Calculated properties

When Co1 Cu1 Pt1 Sc1 [Pmmm] is calculated with PBEsol, the theoretical E_gap is 0.00 eV.
When Cd1 Hg1 S4 Zn2 [Fmm2] is calculated with HSE06, the volume is 22.7 Å³ per atom.
We ran r²SCAN+D3(BJ) on F6 N1 O2 V1 [C2/m] (remark: doubtful) and found that its harmonic mean of the directional hole effective masses is 6.552 m0.
When Cu2 Ge1 S2 Te2 Zn1 [C2] is calculated with r2SCAN, the effective mass of electrons is 0.09 m0.
When Kr [P63/mmc] is calculated with LDA (VWN), the effective mass of electrons is 0.52 m0. Experiment gives Kr (solid, Fm-3m) an electron mass of 0.5 m_e (from Wannier series of methyl iodide impurity, impurity absorption spectra).
We ran AM05 on Hf1 Pd1 Sb1 [P6̄2m] and found that its DOS within ~0.2 eV of EF is 0.746 states/eV per atom.
When Co3 Ru1 Si8 [Cmmm] is calculated with r2SCAN, the volume is 13.1 Å³ per atom.
When Ag1 Br6 Cu1 Ir1 [R3] is calculated with rVV10, the DOS within ~0.2 eV of EF is 0.882 states/eV per atom.
When Ag1 Cl3 Mg1 [P3̄1m] is calculated with AK13 (remark: doubtful), the harmonic mean of the directional hole effective masses is 2.783 m0.
When Pt5 S1 Se4 Te5 [P3m1] (+1% biaxial strain in the (0001) plane) is calculated with r²SCAN+D3(BJ), the DOS within ~0.4 eV of EF is 0.336 states/eV per atom, the total energy per atom referenced to zero strain is 2.444 meV per atom and the ⟨σ∥⟩ (tension positive) is 1.780 GPa.
When Bi2 Te3 [I4₁md] is calculated with r2SCAN (remark: doubtful: it relaxed to a cell whose proportions differ from the given one's by over 8%), the median optical transition energy is 2.599 eV.
We ran LDA on gamma-MgH₂ and found that its volume is 9.5 Å³ per atom. Experimentally, MgH2 (P42/mnm) has a volume of 10.27 Å³/atom (diffraction).